First-principles data

## orthorhombic Si₂Se [Cmcm]
HSE results
calculated bandgap energy: 0.51 eV

## chalcopyrite ZnSiP2 [I-42d], (110) surface
r2SCAN+rVV10 results
specific surface energy: 1.12 J/m^2

## triclinic ordered Zr₃Ge₀.₀₆₂₅Si₀.₉₃₇₅ [P1]
r²SCAN results
total magnetic moment per atom: 0.00 μB per atom

## Mg2AsN3 [Cmc21]
HSE06 with spin-orbit coupling where it matters, at 300 K results
m*_DOS,e (HSE06): 0.29 m0

## WNi8 [I4/mmm]
r²SCAN results
volume: 10.9 Å³/atom

## Bi17W3O34 [P1]
r²SCAN results
remark: the magnetic order is undecided
total magnetic moment per atom: 0.02 μB per atom

## beta-silicon nitride
r²SCAN results
remark: with most of the surface rearranged
elongation of the Wulff polyhedron: 1.37
particle flatness (Wulff model): 1
fraction of the Wulff shape covered by the predominant {hkl} family: 59 %
average surface energy γ_avg of the Wulff particle: 2.49 J/m^2
formation energy at a particle size of 5 nm: -1.073 eV per atom
particle sphericity from the Wulff construction: 0.924
experiment: Si3N4 (phase not stated): mean surface energy = 1.8 J/m² (clean powder surface)

## Ag3PS4 [Pmn21]
HSE results
calculated bandgap energy: 2.33 eV
experiment: optical gap = 2.43 eV (at room temperature, by diffuse reflectance)

## trigonal BiSiTe₃ [P3̄1m], (0001) face
r2SCAN+rVV10 results
electron affinity at the semilocal level: 4.13 eV
semilocal IP: 4.91 eV

## rhombohedral Sb₂SiTe₄ [R3̄m]
r²SCAN results
density: 5.92 g/cm^3
decomposition energy (negative if stable): 128 meV/atom
energy of cohesion: 2.70 eV per atom

## Mn3Co4Si [I4/mmm]
r²SCAN results
E_form: -0.30 eV per atom

## orthorhombic ZrIrZn [Cmcm], (130) face
PET-MAD results
non-dissociative H₂ adsorption energy for structures optimised and evaluated with a machine-learning interatomic potential: -0.30 eV

## beta-silicon triboride, interstitial O (Oᵢ)
the study of a defect (r2SCAN, against HSE06's band edges) results
ΔHf of the defect at EF = E_VBM + Eg/2 in its most favorable growth limit: 1.23 eV
midgap interstitial formation energy E_form relative to the elemental phase: -3.70 eV

## rhombohedral Ta₂V₃Mn [R3̄m]
r²SCAN results
volume: 14.4 Å³/atom

## SrEu2Zn [P4/mmm]
r2SCAN+rVV10 results
density: 5.25 g/cm^3
decomposition energy (negative if stable): 33 meV/atom
energy of cohesion: 2.23 eV per atom
density of states at the Fermi energy: 0.76 per eV per atom

## orthorhombic MgTi(PO₄)₂ [Pmc2₁]
r2SCAN+U results
E_form: -2.84 eV per atom

## MnCo5Al6 [P4/mmm]
r²SCAN results
total magnetic moment per atom: 0.16 μB per atom

## trigonal GST-225, neutral Ge monovacancy (V_Ge), under germanium-rich conditions
r2SCAN+rVV10 results
E_f: 0.50 eV

## tetragonal Y₂GeO₂ [I4/mmm]
r2SCAN+rVV10 results
volume: 18.7 Å³/atom

## trigonal Zr₃Co [P3̄m1]
r²SCAN results
G: 27 GPa
tensile modulus: 75 GPa

## HgNi7C32O32 [R3]
r2SCAN+rVV10 results
volume: 16.8 Å³/atom

## tetragonal NiZnAl₄ [I4/mcm]
r²SCAN results
volume: 15.0 Å³/atom

## L12 NiPt₃ [Pm3̄m], (111) face
r²SCAN results
specific surface energy: 1.70 J/m^2

## calcite-type scandium borate, spin polarisation off
r²SCAN results
calculated bandgap energy: 4.81 eV

## orthorhombic Ba₈Sr₂₃RhO₃₂ [Pmmm]
PBE0 results
density: 5.37 g/cm^3
decomposition energy (negative if stable): 79 meV/atom

## tetragonal MnPt₅Sn [P4/mmm]
r²SCAN results
largest atom-resolved magnetic moment: 4.07 Bohr magnetons
saturation magnetisation μ_0M_s: 0.43 T
magnitude of the spin polarization at the Fermi level: 12 %
energy change from FM to the most stable non-FM ordering: 52 meV per magnetic atom

## trigonal Ti₁₀CuSn₆ [P3̄1m]
r²SCAN results
K0: 112 GPa

## orthorhombic Hf₃As₂ [Pnma]
r²SCAN results
elongation of the Wulff polyhedron: 1.07
particle flatness (Wulff model): 1.013
fraction of the Wulff shape covered by the predominant {hkl} family: 27 %
average surface energy γ_avg of the Wulff particle: 1.60 J/m^2
formation energy at a particle size of 5 nm: -0.777 eV per atom
particle sphericity from the Wulff construction: 0.95

## gamma-brass (Cu₅Zn₈), (100) face
GGA-PBEsol results
specific surface energy: 1.57 J/m^2

## trigonal Zr₂TiC₃ [P3̄m1], neutral C monovacancy (V_C)
r²SCAN results
change in total cell magnetization due to one vacancy: 0.00 Bohr magnetons

## orthorhombic MnSn₁₅O₃₂ [Fmmm], (001) face
r²SCAN results
specific surface energy: 1.34 J/m^2

## monoclinic Y₂Fe₁₄Ga₃C₂ [C2/m]
r²SCAN results
total magnetic moment per atom: 1.62 μB per atom